DFT results

Hf2Ir2Co2InGa (space group P-4m2, tetragonal), P-4m2-ordered, unlike-pair fraction 33% by PBEsol -> density of states within about 0.4 eV of the Fermi energy 0.600 states/eV per atom, energy per atom referenced to the P-4m2-ordered phase with 100% unlike pairs 66.28 meV per atom
Mo6C5 (space group C2/m, monoclinic), at the lattice parameters of Nb6C5 by HISS+SOC -> density of states within about 0.4 eV of the Fermi energy 0.432 states/eV per atom
CoIrAl (space group F-43m, cubic), parallel magnetic moments by v2-sregTM -> density of states within about 0.4 eV of the Fermi energy 0.655 states/eV per atom, spin polarisation in the vicinity of the Fermi level -54.08 %, largest local spin magnetic moment μ_spin 1.888 Bohr magnetons
Sr2Cu2O5 (space group Pbam, orthorhombic), uniaxial [001] strain of -2% by r2SCAN -> density of states within about 0.4 eV of the Fermi energy 0.375 states/eV per atom, strain-induced change in total energy 2.265 meV per atom, longitudinal stress in uniaxial tension (+) or compression (−) -3.445 GPa
Mo2ZnO4 (space group Fd-3m), +1.5% uniaxial strain along [110], other dimensions held by r2SCAN -> density of states within about 0.4 eV of the Fermi energy 0.508 states/eV per atom, strain-induced change in total energy 1.923 meV per atom, longitudinal stress in uniaxial tension (+) or compression (−) 3.985 GPa
Mo2Co4PtGeSi4 (space group I4mm, tetragonal) by MS1 -> density of states within about 0.4 eV of the Fermi energy 0.518 states/eV per atom, spin polarisation in the vicinity of the Fermi level 13.08 %, largest local spin magnetic moment μ_spin 0.893 Bohr magnetons
Ca3Mo2O7 (space group I4/mmm) by LDA -> density of states within about 0.4 eV of the Fermi energy 0.390 states/eV per atom
ZrWN2 (space group P-6, hexagonal) by rev-vdW-DF2 -> density of states within about 0.4 eV of the Fermi energy 0.174 states/eV per atom
NaRuFeP2 (space group C2) by v2-sregTM -> density of states within about 0.4 eV of the Fermi energy 0.520 states/eV per atom
Sc9Al3N2 (space group P-3m1, trigonal) by revTPSS (remark: doubtful: the average over energy may be far from the value at the Fermi level itself, and can even change the other way) -> density of states within about 0.4 eV of the Fermi energy 0.777 states/eV per atom
Mn7Pd9 (space group I4/mmm, tetragonal) by PBEsol -> density of states within about 0.4 eV of the Fermi energy 0.480 states/eV per atom, spin polarisation in the vicinity of the Fermi level 12.89 %, largest local spin magnetic moment μ_spin 3.824 Bohr magnetons
Ca3Fe2O4Cl2 (space group I4/mmm, tetragonal), at the lattice parameters of Sr3Fe2O4Cl2 by BEEF-vdW -> density of states within about 0.4 eV of the Fermi energy 0.317 states/eV per atom, spin polarisation in the vicinity of the Fermi level -65.95 %, largest local spin magnetic moment μ_spin 3.185 Bohr magnetons
Au4In3Sb (space group Fmmm) by v2-sregTM -> density of states within about 0.4 eV of the Fermi energy 0.392 states/eV per atom
Ni8AuInSn2 (space group P3m1, trigonal), P = 8 GPa by r2SCAN -> density of states within about 0.4 eV of the Fermi energy 0.751 states/eV per atom
BaSrZrTaO6 (space group I-4m2) by LDA -> density of states within about 0.4 eV of the Fermi energy 0.191 states/eV per atom
C3Ge12Si (space group R3m, rhombohedral) by PBEsol -> density of states within about 0.4 eV of the Fermi energy 0.136 states/eV per atom
WCu3 (space group Pmmn, orthorhombic), at the lattice parameters of WNi3 by TPSS -> density of states within about 0.4 eV of the Fermi energy 0.738 states/eV per atom
IrRh5Al8 (space group P2/m, monoclinic), biaxial ε_∥ = +1.5%, (001) plane by r2SCAN -> density of states within about 0.4 eV of the Fermi energy 0.411 states/eV per atom, half-trace of the in-plane stress tensor (compression negative) 4.313 GPa
α-Ti3C2Si, biaxial ε_∥ = +3%, (10-10) plane by HSE06 -> density of states within about 0.4 eV of the Fermi energy 0.263 states/eV per atom, strain-induced change in total energy 28.50 meV per atom, half-trace of the in-plane stress tensor (compression negative) 12.27 GPa
Mn3Al2B2 (space group Cmmm, orthorhombic), non-spin-polarized by r2SCAN -> density of states within about 0.4 eV of the Fermi energy 0.795 states/eV per atom, energy referenced to the solution from a ferromagnetic initial guess 258.6 meV per Mn atom
Mn2Ga5 (space group P4/mbm, tetragonal), biaxial ε_∥ = -1.5%, (001) plane by PBEsol -> density of states within about 0.4 eV of the Fermi energy 0.461 states/eV per atom, spin polarisation in the vicinity of the Fermi level -22.95 %, largest local spin magnetic moment μ_spin 2.101 Bohr magnetons, half-trace of the in-plane stress tensor (compression negative) -4.722 GPa [measured: unstrained Mn2Ga5 (P4/mbm): ordered moment 1.777 μB (for Mn, neutron diffraction)]
InYSe2 (space group Cmme, orthorhombic), at the lattice parameters of InYS2 by HSE06 -> density of states within about 0.4 eV of the Fermi energy 0.141 states/eV per atom
LaIrBiO6 (space group P-31c, trigonal) by PBEsol -> density of states within about 0.4 eV of the Fermi energy 0.436 states/eV per atom, spin polarisation in the vicinity of the Fermi level -24.60 %, largest local spin magnetic moment μ_spin 0.584 Bohr magnetons
Hg5Cd2Te7 (space group R-3m, rhombohedral), at the lattice parameters of Hg5Zn2Te7 by r2SCAN (remark: doubtful) -> density of states within about 0.4 eV of the Fermi energy 0.436 states/eV per atom
NbVN2 (space group Imm2) by PBEsol -> density of states within about 0.4 eV of the Fermi energy 0.217 states/eV per atom
Nb2TaIrO8 (space group Imm2, orthorhombic) by r2SCAN -> density of states within about 0.4 eV of the Fermi energy 0.329 states/eV per atom
Sc4Ru3Pd (space group I4/mmm, tetragonal) by HSE06 -> density of states within about 0.4 eV of the Fermi energy 0.361 states/eV per atom
V2Ni12Si7 (space group P-3, trigonal) by PBEsol -> density of states within about 0.4 eV of the Fermi energy 0.604 states/eV per atom, spin polarisation in the vicinity of the Fermi level 12.28 %, largest local spin magnetic moment μ_spin 1.600 Bohr magnetons
WMo2VO8 (space group P2/m, monoclinic) by r2SCAN -> density of states within about 0.4 eV of the Fermi energy 0.457 states/eV per atom
Ru12AlSi3 (space group P4/mmm), on the lattice of Ni12AlSi3 by r2SCAN -> density of states within about 0.4 eV of the Fermi energy 1.012 states/eV per atom
NbMo3Se6Te2 (space group P3m1, trigonal) by r²SCAN+rVV10 -> density of states within about 0.4 eV of the Fermi energy 0.247 states/eV per atom
MoZrSeTe3 (space group P3m1, trigonal), shear strain of +2.25% between the [11-20] and [0001] directions by rVV10 -> density of states within about 0.4 eV of the Fermi energy 0.375 states/eV per atom, strain-induced change in total energy 0.520 meV per atom, shear component of the stress tensor 0.020 GPa